DFT results

Calculations on Nb2CuSi2 [P4/mbm] with r2SCAN+rVV10 yield a density of 6.93 g/cm³, an energy above competing phases of 180 meV/atom, a cohesive energy of 5.87 eV/atom and a states at Fermi level of 0.72 per eV per atom.
Calculations on MnCo5Ga2 [I4/mmm, #139] with DFT-r2SCAN yield a shear modulus of 97 GPa and a Young's modulus of 248 GPa.
With G₀W₀@r2SCAN, we obtain for ZrPdSn [F-43m, #216] (start: r²SCAN) an excess of the least direct gap over the band gap by G0W0 from r2SCAN of 0.78 eV.
Calculations on V3Zn2N [P4132, #213] with r2SCAN+DMFT at 600 K with a fixed double counting, paramagnetic yield a paramagnet's gap by DMFT of 0.0 eV, a mass enhancement by DMFT of 1.23, an electronic heat capacity coefficient γ by DMFT, per formula unit of 4.5 mJ/(mol K²), a largest instantaneous local moment along one axis by DMFT of 1.80 μB and a paramagnet's largest lasting local moment along one axis by DMFT of 0.09 μB.
Calculations on Ca3P2 [P-3m1, #164] with DFT-r2SCAN yield a magnetic moment of 0.00 μB per atom.
Calculations on MnAl5 [R-3c, #167] with DFT-r2SCAN yield a density of 3.51 g/cm³, an energy above competing phases of 49 meV/atom, a cohesive energy of 3.64 eV/atom and a states at Fermi level of 0.41 per eV per atom.
Calculations on CeNiBi [F-43m, #216] with DFT-r2SCAN yield a volume of 24.2 Å³ per atom.
With DFT-HSE06, we obtain for CaS [F-43m] a calculated band gap of 4.63 eV. Experiment gives CaS (Fm-3m) a band gap of 4.4 eV.
Calculations on the (110) surface of Ti3Pt [Pm-3n] with DFT-r2SCAN yield a surface energy of 2.33 J/m².
Calculations on the (101) surface of Li2NiGe2 [P4/mbm] (no spin) with DFT-r2SCAN yield a surface energy of 0.71 J/m².
With PBEsol+DMFT at 600 K with a fixed double counting, paramagnetic, we obtain for Ta3CoAl2C [Fd-3m, #227] a paramagnet's gap by DMFT of 0.0 eV, a mass enhancement by DMFT of 1.16, an electronic heat capacity coefficient γ by DMFT, per formula unit of 8.0 mJ/(mol K²), a largest instantaneous local moment along one axis by DMFT of 1.42 μB and a paramagnet's largest lasting local moment along one axis by DMFT of 0.15 μB.
Calculations on Ni2MnTe3 [P63/mmc, #194] with DFT-r2SCAN yield a shear modulus of 29 GPa and a Young's modulus of 76 GPa.
Calculations on InSiS3 [P1, #1] with DFT-r2SCAN yield a formation energy of -0.71 eV per atom.
Calculations on Fe3Rh4Ge [P4/mmm, #123] with DFT-r2SCAN yield a gain of a non-collinear order over the lowest collinear one of 4.3 meV per magnetic atom, a gain of a non-collinear order with the crystal held of 4.6 meV per magnetic atom, a gain of a non-coplanar order over the lowest flat or collinear one of 0.0 meV per magnetic atom, a gain of the lowest order found, collinear or not, over the try's own of 4.3 meV per magnetic atom and a lead of the lowest order, collinear or not, over parallel spins of 6 meV per magnetic atom.
With DFT-r2SCAN, we obtain for YScSi (001) [I4/mmm, #139] a surface energy of 0.98 J/m².
With diffusion Monte Carlo on cohesion (with LDA's fixed nodes), we obtain for RbNa(OH)2 [I4/mcm, #140] a cohesive energy by diffusion Monte Carlo of 3.47 eV per atom.
With DFT-r2SCAN, we obtain for ZrAuIn [F-43m, #216] a formation energy of -0.62 eV per atom.
Calculations on KZnAs [P63/mmc, #194] with evGW0 yield a calculated band gap of 1.47 eV.
Calculations on cubic Sr2MgMoO6 (no spin) with DFT-r2SCAN yield a volume of 12.3 Å³ per atom. In experiments on Sr2MgMoO6 (P-1), the volume is 12.27 Å³/atom (diffraction).
With r2SCAN+DMFT at 600 K with a fixed double counting, paramagnetic, we obtain for FeGaGe [Fddd, #70] a paramagnet's gap by DMFT of 0.0 eV, a largest instantaneous local moment along one axis by DMFT of 1.90 μB and a paramagnet's largest lasting local moment along one axis by DMFT of 0.90 μB.
Calculations on BeSiP2 [I-42d, #122] with DFT-HSE06 yield a calculated band gap of 1.85 eV.
Calculations on BaCuSF [P4/nmm] with r2SCAN, Reuss's bound at 300 K yield a Reuss bulk modulus at 300 K by r2SCAN of 60.9 GPa.
With diffusion Monte Carlo on cohesion (with LDA's fixed nodes, against r2SCAN), we obtain for BaBe(PO4)F [Cc] a correction by diffusion Monte Carlo to the cohesive energy of -0.07 eV per atom.
With DFT-r2SCAN, we obtain for Pd15PtCd4 (113) [P4/mmm, #123] a surface energy of 1.46 J/m².